DFT results

At the MGGAC level, In2Ga2STe3 [Pm] shows a hole mass (harmonic mean over directions) of 0.441 m_e.

According to rigid-ion Morse (force field), BaSrCa2O4 [P4/mmm] has a shear modulus (Hill average) of 43.58 GPa, a Young's modulus (Hill average) of 110.6 GPa, a highest zone-centre vibration of the computed cell of 520.5 cm⁻¹, a Poisson's ratio (Hill average) of 0.269, a longitudinal speed of sound in a polycrystal of 5.438 km/s and a transverse speed of sound in a polycrystal of 3.055 km/s.

According to r2SCAN+D3(BJ), W4S3Se5 [P3m1] (+2.4% biaxial strain in the (0001) plane) has a volume of 20.3 Å³ per atom.

According to PET-MAD-S 1.6+D3(BJ) (machine-learned potential), SnC2N4 [Pn-3m] has a formation energy of 0.38 eV per atom.

According to DFT (PBEsol), rhombohedral La₂NiZn [R3m] has a resistivity times mean free path, ρλ (mean over directions) of 21.65 10⁻¹⁶ Ω m², a resistivity times mean free path, ρλ (in the basal plane) of 19.60 10⁻¹⁶ Ω m², a resistivity times mean free path, ρλ (along c) of 27.41 10⁻¹⁶ Ω m², a Poisson's ratio (Hill average) of 0.317, a longitudinal speed of sound in a polycrystal of 2.561 km/s and a transverse speed of sound in a polycrystal of 1.326 km/s.

At the DFT (PBEsol) level, tetragonal LiCuSc₂S₄ [I-42m] shows an electron effective mass of 1.28 electron masses.

Measurements on Fe0.6Ni0.4 (alloy, Fm-3m) find a saturation moment per atom of 1.78 μB (magnetisation). At the PBEsol+SOC level, orthorhombic Ni₂Fe₃ [Immm] shows a magnetic moment of 1.74 μB per atom.

According to PET-OMAD-S (machine-learned potential), tetragonal GaAl₂P₂As [I-4m2] ((001) plane strained biaxially by +3%) has an energy relative to the unstrained cell of 12.48 meV/atom and a mean in-plane stress, positive in tension of 3.076 GPa.